First-principles data

PBEsol gives wurtzite cadmium selenide a C33 of 82.32 GPa, a C44 of 12.64 GPa, a Poisson's ratio (Voigt–Reuss–Hill average) of 0.370, a longitudinal wave speed cL in a polycrystal of 3.574 km/s, a S-wave velocity of the polycrystalline material of 1.622 km/s and a θD from the mean sound velocity of 178.7 K. In the lab, CdSe (P63mc) shows a C33 of 83.6 GPa (hexagonal, single crystal, constant electric field), a C44 of 13.2 GPa (at room temperature, on a single crystal), a Poisson's ratio of 0.37, a longitudinal speed of sound of 3.86 km/s (single crystal, 300 K, piezoelectrically active mode), a transverse speed of sound of 1540 m/s (hexagonal, class 6mm, piezoelectrically stiffened shear mode v4D) and a Debye temperature of 181 K.
PBEsol predicts that Ta₃Sb₂ in R3̄m has a C33 of 222.3 GPa, a C44 of 32.89 GPa, a Poisson's ratio (Voigt–Reuss–Hill average) of 0.354, a longitudinal wave speed cL in a polycrystal of 4.012 km/s, a S-wave velocity of the polycrystalline material of 1.908 km/s and a θD from the mean sound velocity of 232.6 K.
PBEsol predicts that Al₄InN₃As₂ in I4̄m2 has a C33 of 137.8 GPa, a C44 of 40.64 GPa, a Poisson's ratio (Voigt–Reuss–Hill average) of 0.340, an empirical-model Hv of 6.537 GPa, a longitudinal wave speed cL in a polycrystal of 6.266 km/s and a S-wave velocity of the polycrystalline material of 3.082 km/s.
PBEsol predicts that HfZrIn in P4/nmm has a C33 of 222.4 GPa, a C44 of 22.22 GPa, a Poisson's ratio (Voigt–Reuss–Hill average) of 0.352, a longitudinal wave speed cL in a polycrystal of 3.901 km/s, a S-wave velocity of the polycrystalline material of 1.865 km/s and a θD from the mean sound velocity of 221.6 K.
PBEsol gives La2Cu in P-3m1 a C33 of 64.51 GPa, a C44 of 19.73 GPa, an unscreened plasma frequency along c of 4.657 eV, a c-axis resistivity–mean free path product of 11.28 10⁻¹⁶ Ω m², a Poisson's ratio (Voigt–Reuss–Hill average) of 0.327 and a longitudinal wave speed cL in a polycrystal of 2.684 km/s.
PBEsol predicts that Ti3W3Au2 in R32 has a C33 of 290.9 GPa, a C44 of 101.2 GPa, a Poisson's ratio (Voigt–Reuss–Hill average) of 0.316, a longitudinal wave speed cL in a polycrystal of 4.821 km/s, a S-wave velocity of the polycrystalline material of 2.501 km/s and a θD from the mean sound velocity of 331.9 K.
PBEsol gives MoNbSi in P6̄2m a C33 of 341.9 GPa, a C44 of 143.9 GPa, a Poisson's ratio (Voigt–Reuss–Hill average) of 0.278, a longitudinal wave speed cL in a polycrystal of 7.045 km/s, a S-wave velocity of the polycrystalline material of 3.905 km/s and a θD from the mean sound velocity of 523.8 K.
HSE06+D3(BJ) predicts that Cu₂TeI₆ in R3̄ has a C33 of 27.24 GPa, a C44 of 7.67 GPa, a highest Γ-point phonon frequency of the simulation cell of 179.1 cm^-1 and a Poisson's ratio (Voigt–Reuss–Hill average) of 0.276.